First-principles data

Compound & Space group & System & Theory & Calculated smallest direct gap [eV] & measured \\
\hline
wurtzite zinc sulfide & - & +1% [0001] uniaxial strain & HSE06@PBE & 3.148 & unstrained ZnS (2H, P63mc): band gap = 3.91 eV (2 K, gap at Gamma) \\
trigonal silicon carbide & P3m1 & (0001) biaxial strain, ε = +0.75% & PBEsol & 2.761 & unstrained SiC (3C, F-43m): smallest direct gap = 5.8 eV (X5v-X1c critical point transition, assigned with band calculation, reflectivity) \\
P2Se5 & Fdd2 & +2.4% biaxial strain in the (100) plane, other dimensions held & r²SCAN & 0.823 & - \\
AlIn₄GaTe₃Se₃ & - & 2D sheet, biaxially strained in plane by -0.75% & rSCAN & 2.129 & - \\
monoclinic Mg₂CdZnS₄ & Pm & (010) biaxial strain, ε = +1.5% & PBEsol & 1.857 & - \\
alpha-cristobalite-like CO2 & P41212 & -2.4% biaxial strain in the (001) plane & r²SCAN & 7.572 & - \\
Li4HfCO6 & C2 & - & PBE0 & 7.021 & - \\
tetragonal NaLaSn₂O₆ & P4/mmm & - & optB88-vdW & 1.976 & - \\
SrPbSnTiO6 & I-4 & +1.5% biaxial strain in the (100) plane & PBE & 2.896 & - \\
trigonal CdHgSSe & P3m1 & +1.6% strain along [0001], no Poisson relaxation & HSE06 & 0.466 & - \\
cubic strontium titanate & - & fixed BaTiO₃ cell & HSE06 & 3.409 & unstrained SrTiO3 (Pm-3m): smallest direct gap = 3.85 eV (spectroscopic ellipsometry at room temperature) \\
monoclinic yttrium scandate & P2/m & fixed LaScO₃ cell & PBE & 3.511 & - \\
GaAlSb2 & P3m1 & - & PBEsol & 0.402 & - \\
orthorhombic ordered SnS₁.₅Se₀.₅ & Pmc2₁ & -2% [010] uniaxial strain & HSE06@PBE & 1.472 & - \\
monoclinic KNaH₄N₂ & Pm & - & HSE06@PBE & 3.202 & - \\
trigonal TiSSe & P3m1 & fixed HfSSe cell & r²SCAN & 0.526 & - \\